{"formula": "trigonal Hf₂SnS₂Se₄", "sg": "P3m1", "case": "uniaxially strained by -2% along [11-20]", "xc": "HSE06+D3(BJ)", "remark": "without LO-TO splitting", "highest phonon wavenumber at q = 0 (without LO–TO splitting) [cm^-1]": 351}
{"formula": "AlIn5P6", "sg": "P-31m", "xc": "HSE06", "remark": "doubtful: the cell and its end members may not have kept one structure", "energy of mixing ΔE_mix (reference states: AlP and InP, both in space group P63/mmc) [meV/atom]": 34.84}
{"formula": "tetragonal BaHN", "sg": "I4mm", "xc": "PET-OMAD-S (machine-learned potential)", "stiffness matrix element C44 [GPa]": 5.39, "VRH Poisson's ratio": 0.347, "polycrystalline longitudinal sound velocity [km s⁻¹]": 3.641, "shear sound speed (polycrystalline) [km s⁻¹]": 1.763, "Debye temperature derived from elastic moduli [K]": 229.3}
{"formula": "cubic ordered CoSi₁.₅Ge₀.₅", "sg": "Pn-3m", "xc": "PBEsol", "calculated energy gap [eV]": 0.00}
{"formula": "monoclinic Sc₂Te₂Se", "sg": "Cc", "case": "sheared by +1.5% between the [010] and [001] axes", "xc": "PBEsol", "remark": "without LO-TO splitting", "highest phonon wavenumber at q = 0 (without LO–TO splitting) [cm^-1]": 277}
{"formula": "tetragonal MgPbC₄N₄S₄", "sg": "I-4", "xc": "GW (G₀W₀@HSE06)", "calculated lowest direct bandgap [eV]": 4.098}
{"formula": "tetragonal AgRhCo₄Al₆", "sg": "I4/mmm", "xc": "PBEsol+SOC", "D(E) averaged from about 0.4 eV below to about 0.4 eV above EF [states/eV per atom]": 0.449}
{"formula": "orthorhombic HfGa₂", "sg": "Cmcm", "xc": "PBEsol", "formation energy per atom [eV per atom]": -0.42}
{"formula": "orthorhombic WRh", "sg": "Pmma", "xc": "PET-OMAD-S (machine-learned potential)", "remark": "without LO-TO splitting", "highest phonon wavenumber at q = 0 (without LO–TO splitting) [cm^-1]": 209}
{"formula": "orthorhombic HfMoCN", "sg": "Pmn2₁", "xc": "r2SCAN", "D(E) averaged from about 0.2 eV below to about 0.2 eV above EF [states/eV per atom]": 0.532}
{"formula": "orthorhombic CaMgAu₂Ga", "sg": "F222", "xc": "PET-OMat-S (machine-learned potential)", "max. Γ phonon freq. (computed cell) [cm^-1]": 251.5}
{"formula": "HgZn3S3Se", "sg": "R3m", "xc": "PET-OMat-S+D3(BJ) (machine-learned potential)", "remark": "without LO-TO splitting", "highest phonon wavenumber at q = 0 (without LO–TO splitting) [cm^-1]": 301}
{"formula": "monoclinic ordered Ba₁.₅Sr₀.₅AuO₂I", "sg": "Cm", "xc": "SevenNet-l3i5 (machine-learned potential)", "average volume per atom [A^3/atom]": 28.5}
{"formula": "orthorhombic RbAuH₂I₄", "sg": "I222", "case": "constrained to the RbAgH₂I₄ lattice", "xc": "MACE-MPA-0 (machine-learned potential)", "remark": "without LO-TO splitting", "highest phonon wavenumber at q = 0 (without LO–TO splitting) [cm^-1]": 859}
{"formula": "trigonal GaAl₂P₂As", "sg": "P3m1", "case": "uniaxially strained by -1% along [11-20]", "xc": "rSCAN", "energy relative to the unstrained structure [meV/atom]": 0.912, "uniaxial normal stress (compression negative) [GPa]": -1.361}
{"formula": "Ca2MgO3", "sg": "P-3m1", "xc": "PBEsol+D3(BJ)", "hole eff. mass (directional harmonic avg.) [m_0]": 0.879, "Voigt–Reuss–Hill shear modulus [GPa]": 91.33, "E_Hill [GPa]": 222.6, "stiffness matrix element C11 [GPa]": 242.7, "stiffness matrix element C12 [GPa]": 76.88}
{"formula": "Sc6Co2Ni3Pt", "sg": "I4mm", "xc": "HISS", "D(E) averaged from about 0.4 eV below to about 0.4 eV above EF [states/eV per atom]": 0.367, "DOS spin polarization near EF [%]": 36.53, "largest local magnetic moment (spin contribution) [μ_B]": 1.635}
{"formula": "rhombohedral ordered Cd₀.₅Zn₀.₅Se₀.₂₅Te₀.₇₅", "sg": "R3m", "xc": "PET-OMAD-S (machine-learned potential)", "average volume per atom [A^3/atom]": 29.6}
{"formula": "cubic ordered Mg₀.₅Zn₀.₅TlF₃", "sg": "Fm-3m", "xc": "WC", "electron effective mass [m_0]": 0.46}
{"formula": "monoclinic Sn₂O₃", "sg": "P2₁/c", "xc": "HSE06", "calculated lowest direct bandgap [eV]": 2.323}
{"formula": "rock-salt CdS", "sg": "Fm-3m", "case": "+4.5% uniaxial strain along [001]", "xc": "vdW-DF-C09", "remark": "without LO-TO splitting", "highest phonon wavenumber at q = 0 (without LO–TO splitting) [cm^-1]": 171, "measured": "CdS (F-43m): highest zone-centre phonon 246 cm⁻¹ (film, 4.1 nm, 100 K, in situ resonant Raman)"}
{"formula": "trigonal LiNbO₃", "case": "uniaxially strained by +2.4% along [0001]", "xc": "GW (G₀W₀@HSE06)", "calculated lowest direct bandgap [eV]": 5.644, "measured": "unstrained LiNbO3 (R3c): smallest direct gap 4.3 eV (single crystal, 298 K, direct transition)"}
{"formula": "rhombohedral ordered Hg₀.₅Zn₀.₅Se", "sg": "R3m", "xc": "r2SCAN", "remark": "without LO-TO splitting", "highest phonon wavenumber at q = 0 (without LO–TO splitting) [cm^-1]": 208}
{"formula": "monoclinic SrZn₂InSi", "sg": "C2", "xc": "OFR2", "D(E) averaged from about 0.4 eV below to about 0.4 eV above EF [states/eV per atom]": 0.229}
{"formula": "triclinic NaAgHgGeSSe₃", "sg": "P1", "xc": "PET-OMat-S (machine-learned potential)", "average volume per atom [A^3/atom]": 27.6}
{"formula": "Ta2WCu", "sg": "Fm-3m", "xc": "PBEsol", "D(E) averaged from about 0.2 eV below to about 0.2 eV above EF [states/eV per atom]": 0.842, "average electron speed at the Fermi level [10⁵ m/s]": 3.470}
{"formula": "hexagonal ordered BaZnSi₀.₅Sn₀.₅", "sg": "P-6m2", "xc": "PBEsol", "minimum optical phonon frequency ω_min at the Γ point (imaginary modes negative) [cm^-1]": 61.67, "phonon-limited basal-plane resistivity at 300 K [uOhm cm]": 46.85, "phonon-limited resistivity along the c axis at 300 K [uOhm cm]": 177.1, "dimensionless electron–phonon coupling λel-ph": 0.235, "mean free path le of conduction electrons at 300 K [nm]": 8.257}
{"formula": "rhombohedral MgCdZnS₃", "sg": "R3m", "case": "+2% [11-20] uniaxial strain, lateral dimensions fixed", "xc": "PBEsol", "energy relative to the unstrained structure [meV/atom]": 2.461, "uniaxial normal stress (compression negative) [GPa]": 1.762}
{"formula": "rhombohedral Ca₄MgSe₅", "sg": "R-3m", "xc": "SevenNet-l3i5 (machine-learned potential)", "K0 [GPa]": 51}
{"formula": "orthorhombic Cd₃Y₆Al₂In", "sg": "Immm", "xc": "r2SCAN", "average volume per atom [A^3/atom]": 25.3}
{"formula": "trigonal HfPt₂SSe₅", "sg": "P3m1", "xc": "HSE06", "calculated lowest direct bandgap [eV]": 1.408}
{"formula": "rhombohedral AuInSe₂", "sg": "R-3m", "xc": "HSE06", "ρ_calc [g/cm³]": 7.043, "mean nearest-neighbour (NN) spacing [angstrom]": 2.493, "a [angstrom]": 4.089, "cell length c [angstrom]": 22.95, "average nearest-neighbor distance at the 6-coordinate In site [angstrom]": 2.754}